Calculated properties

With DFT (r2SCAN), we obtain for LuSiGeTaO₈ (space group I-4m2) a mass density of 7.159 g cm⁻³, a mean distance to the closest neighbouring atom of 1.765 Å, a unit-cell parameter a of 6.678 Å, a c-axis length of 6.081 Å and a mean bond length between the Lu site and its 4 nearest neighbours of 2.163 Å. Calculations on Fe₄Co₃Ni (space group Cmmm) (+1.5% strain along [010], no Poisson relaxation) with DFT-PBE (remark: doubtful) yield a strain energy of 1.574 meV/atom. Calculations on LaBiAl2O6 (space group R32) (+3.38% shear strain between [1-100] and [0001]) with DFT-PBEsol (remark: doubtful: the cells may differ in a second way, such as a distortion that only some of them made, so their differences needn't come from the stated change) yield an electron band mass of 0.34 m0. With PBE0@PBE, we obtain for a sheet of W₂Se₃Te (in-plane uniaxial ε = +1.5%, ⊥ shortest lattice translation) a theoretical lowest direct bandgap of 2.445 eV. Calculations on TaNb3V2N6 (space group P3m1) with DFT (r2SCAN) yield a density of states within about 0.4 eV of the Fermi energy of 0.143 states/eV per atom. Calculations on HfPtS₄ (space group P2/m) ((100)-plane biaxial strain: +2%) with GW (G0W0@LDA) yield a theoretical lowest direct bandgap of 1.397 eV. Calculations on melilite-type Na₂ZnV₂O₇ with PBE+U yield a highest spin magnetic moment among all atomic sites of 0.000 Bohr magnetons. Calculations on In₃GaPAs₃ (space group R3m) (+3% strain along [11-20], no Poisson relaxation) with DFT-PBEsol yield a strain energy of 6.438 meV/atom and a uniaxial stress (tension positive) of 2.793 GPa. With DFT-PBEsol, we obtain for In₄Ga₂SbAs₅ (space group C2) a mean bond length between the Sb site and its 4 nearest neighbours of 2.700 Å. With PW91, we obtain for HfAlC₂ (space group R-3m) (remark: without LO-TO splitting) a top zone-centre optical mode of 654 1/cm. With DFT-PBE, we obtain for Sn₄SSeTe₂ (space group P2/m) ((001)-plane biaxial strain: -1.5%) a strain energy of 3.105 meV/atom and an average in-plane stress (tensile positive) of -1.050 GPa. With DFT (LDA), we obtain for a sheet of VTe2 (+1% biaxial strain in its plane) (remark: doubtful) a magnetic moment of 0.07 Bohr magnetons per atom. Calculations on a sheet of GeBiSbTe4 (+1% biaxial strain in its plane) with revPBE yield an electron band mass of 0.10 m0. When ZnTe (P63mc) is measured, the band gap is 2.3 eV (nanostructure, micro-photoluminescence of single nanowires at room temperature). With HSE06@PBE, we obtain for wurtzite ZnTe (space group P63mc) (+1% biaxial strain in the (0001) plane) a theoretical band gap of 1.88 eV. With DFT-PBE, we obtain for KLuS2 (space group R-3m) a total (electronic + ionic) dielectric constant of 12.5. With DFT-PBE, we obtain for CdZnTe2 (space group R3m) (-2.25% biaxial strain in the (0001) plane) a theoretical band gap of 0.91 eV.